1. MgZn2Te3 (Imm2), (130) surface: r2SCAN meta-GGA γ_surf 0.5 J m-2
2. intermetallic HfZn3 (P63/mmc): r2SCAN+rVV10 ρ 10.07 g/cm³, ΔE vs. competing phases 9 meV per atom, cohesive energy per atom 3.17 eV per atom, DOS(EF) 0.44 per eV per atom
3. scandium indium selenide ScInSe2 (R-3m): HSE06 hybrid DFT calculated VBM–CBM gap 0.5 eV
4. strontium cerium oxide SrCeO3 (Pnma): DFT (PBEsol) formation energy -3.2 eV per atom; vs expt.: formation enthalpy -1687 kJ/mol (298.15 K, solution calorimetry in HCl + KI)
5. yttrium ruthenium oxide YRu2O6 (P-31m), (10-12) face: r2SCAN meta-GGA γ_surf 1.3 J m-2
6. ZrS3 (P21/m): rev-vdW-DF2 total magnetic moment per atom 0.0 μ_B/atom
7. YAgSi (P-62m): r2SCAN meta-GGA ρ 6.23 g/cm³, ΔE vs. competing phases -41 meV per atom, cohesive energy per atom 4.53 eV per atom, DOS(EF) 0.13 per eV per atom
8. Sc2SeS2(011) surface (Immm): r2SCAN meta-GGA ionization potential 6.2 eV
9. chromium phosphide CrP (Pnma): r2SCAN meta-GGA elastic shear modulus 92 GPa, tensile modulus 204 GPa
10. monoclinic PdSe2: r2SCAN+rVV10 compression modulus 59 GPa
11. calcium nitride Ca3N (P-3m1): DFT (PBEsol) formation energy -0.6 eV per atom
12. sodium copper selenide NaCuSe2 (Pnnm): perturbation theory (r2SCAN) electronic dielectric constant supplied to AMSET 11.5
13. lead yttrium telluride PbY2Te4 (C2/m): HSE06 hybrid DFT calculated smallest valence-to-conduction band separation at the same k-point 1.65 eV
14. tantalum molybdenum carbide Ta4MoC4 (I4/m): r2SCAN, Reuss's bound at 300 K BR (300 K, r2SCAN) 280.8 GPa
15. hafnium indium nitride Hf2InN (P63/mmc): Boltzmann equation in r2SCAN (remark: without scattering by electrons; metallic, and in good metals electrons carry most of the heat; the lattice part leaves out scattering by electrons, so may be too high) r²SCAN Wiedemann-Franz electronic thermal conductivity κel at 300 K 31.00 W m-1 K-1, ratio of κL in the most conductive direction to that in the least conductive at 300 K (Boltzmann transport, r²SCAN) 1.91, minimum principal component of κph(300 K) from the BTE at the r²SCAN level 11.31 W m-1 K-1, lattice thermal conductivity (κxx + κyy + κzz)/3 at 300 K (r2SCAN, BTE) 18.15 W m-1 K-1, r2SCAN orientationally averaged lattice thermal conductivity κ_lat for 20 nm grains at 300 K 6.02 W m-1 K-1
16. MgCd2Se3 (Imm2): G0W0 from r2SCAN (with r2SCAN's spin-orbit coupling added) calculated G0W0+SOC direct band gap 2.49 eV, calculated Eg,dir − Eg (G0W0+SOC) 0.00 eV
17. Rb2Li2GeO4 (P-1): HSE06 hybrid DFT calculated VBM–CBM gap 5.3 eV
18. InSbS3 (Pnma): r2SCAN+rVV10 ρ 4.67 g/cm³, ΔE vs. competing phases -11 meV per atom, cohesive energy per atom 3.49 eV per atom
19. BiMoO4 (Pna21): r2SCAN meta-GGA formation energy -1.8 eV per atom
20. Zn3In2Te6 (R3): strained cells' stresses (r2SCAN+rVV10) longitudinal modulus M passed to AMSET 63 GPa
21. intermetallic Sc5Rh(001) surface (C2/m): r2SCAN meta-GGA workfunction 3.2 eV
22. Ca2ZnTe2S (Cmc21): r2SCAN meta-GGA phonon mean free path at 50% cumulative lattice thermal conductivity at 300 K (BTE, r2SCAN) 36.6 nm, average lattice thermal conductivity κL at 300 K without isotope scattering (Boltzmann transport equation, r2SCAN) 2.84 W m-1 K-1, Γ_4ph/Γ_total of heat-carrying phonons at 300 K (r2SCAN, BTE) 8.8 %
23. Sc4P3S (Cmmm): r2SCAN meta-GGA average volume per atom 19 A^3/atom
24. barium zinc beryllium oxide BaZnBe2O4 (P-62c): G0W0 from r2SCAN, with spin-orbit coupling where it matters, averaged at 300 K, over all directions ⟨me*⟩ (G₀W₀) 0.647 mₑ